DFT results

AsBrFe2 (R-3m, #166) was studied in PBEsol (remark: doubtful), where its magnetic moment equals 1.03 Bohr magnetons per atom.
STeW (R3m, #160) was studied in LDA, where its theoretical E_g equals 0.48 eV.
Ga2In2PSb3 (R3m, #160) was studied in LAK, where its average DOS within approximately ±0.2 eV of the Fermi level equals 0.067 states/eV per atom.
GeN2Zn (R3m, #160) (at the lattice parameters of ZnSiN2) was studied in PBE+D3(BJ), where its average distance from each atom to its closest neighbor equals 1.827 Å.
Within rVV10, tetragonal O3PbTi (P4mm, #99) (under uniaxial strain of -1.5% in the [110] direction) is found to have a theoretical E_g of 1.93 eV.
ZrSe2 (P42/nmc) (at 2 GPa) was studied in HSE06@PBE, where its theoretical minimum vertical band gap equals 1.460 eV. In the lab, ZrSe2 (P-3m1) at ambient pressure shows a smallest direct gap of 1.61 eV.
Within PET-MAD-S 1.6 (machine-learned potential), Na2O3Pt (Fddd, #70) ((001) in-plane biaxial strain of -1%) is found to have a strain energy per atom of 1.458 meV per atom and a mean in-plane stress (negative in compression) of -2.127 GPa.
GeSi (P63/mmc, #194) was studied in PET-OMAD-S (machine-learned potential), where its second-order elastic constant C44 equals 41.18 GPa.
Hf3N8Si3 (Pm, #6) was studied in PBE, where its cell volume per atom equals 13.6 Å³/atom.
Ge2STe (Pm, #6) ((001) in-plane biaxial strain of -0.8%) was studied in PET-OMat-S (machine-learned potential), where its cell volume per atom equals 26.2 Å³/atom.
Within LDA, AsGaIn2Y2 (Amm2, #38) (P = 1.5 GPa) is found to have a cell volume per atom of 21.3 Å³/atom.
A 2D form of Te2Zr was studied in PBE, where its WF equals 4.87 eV.
Within r2SCAN, GaInO3 (R3c, #161) ((11-20) in-plane biaxial strain of -0.8%) is found to have a theoretical minimum vertical band gap of 2.510 eV. In experiments on unstrained GaInO3 (β-Ga2O3 type, C2/m), the band gap is 3.3 eV (approximate).
STe4Zn5 (R3m, #160) was studied in vdW-DF-C09, where its electron effective mass equals 0.12 m0.
Within MACE-MPA-0 (machine-learned potential), Ag2HfS6W (R3, #146) is found to have an E_f of -0.49 eV per atom.
Within HSE06@PBE, MgGe2ZrO5 (P3m1) (+0.75% biaxial strain in the (0001) plane) is found to have a theoretical minimum vertical band gap of 2.639 eV.
Within PBEsol, AlGaN4Sc2 (Cm, #8) is found to have a compression modulus of 216 GPa.
Within PBEsol, hexagonal GaP is found to have a second-order elastic constant C33 of 187.7 GPa, a second-order elastic constant C44 of 42.29 GPa, a Poisson's ratio ν_H in the Hill approximation of 0.244, an empirical Vickers hardness estimate of 7.855 GPa, a longitudinal wave speed c_L in a polycrystal of 6.082 km s⁻¹ and a v_t (polycrystal) of 3.537 km s⁻¹. In experiments on GaP (F-43m), the Knoop hardness is 9 GPa, the longitudinal speed of sound is 6.32 km/s (298 K) and the transverse speed of sound is 3.75 km/s. In experiments on GaP (zincblende, F-43m), the Poisson's ratio is 0.307.
Hf3O8Zr (P1, #1) ((001) in-plane biaxial strain of -0.75%) was studied in HSE06@PBE, where its theoretical E_g equals 6.13 eV.
Within PBEsol, BiLa2O6Ti (P4/mmm, #123) (remark: doubtful) is found to have an average DOS within approximately ±0.2 eV of the Fermi level of 0.493 states/eV per atom.
Within PBEsol, tetragonal BaO3Ti (P4mm, #99) (remark: doubtful) is found to have a lowest q = 0 optical phonon frequency ν_opt (minus sign if imaginary) of -102.1 cm⁻¹.
MnTaZn (Ama2, #40) was studied in r2SCAN, where its cell volume per atom equals 13.8 Å³/atom.
BiI6RbTl2 (Fm-3m, #225) was studied in PBE0, where its theoretical minimum vertical band gap equals 4.090 eV.
ScCu2GaO4 (P-3m1) (-1.5% biaxial strain in the (0001) plane) was studied in PBEsol+U (remark: doubtful), where its m_h* (harmonic average over directions) equals 2.622 m0.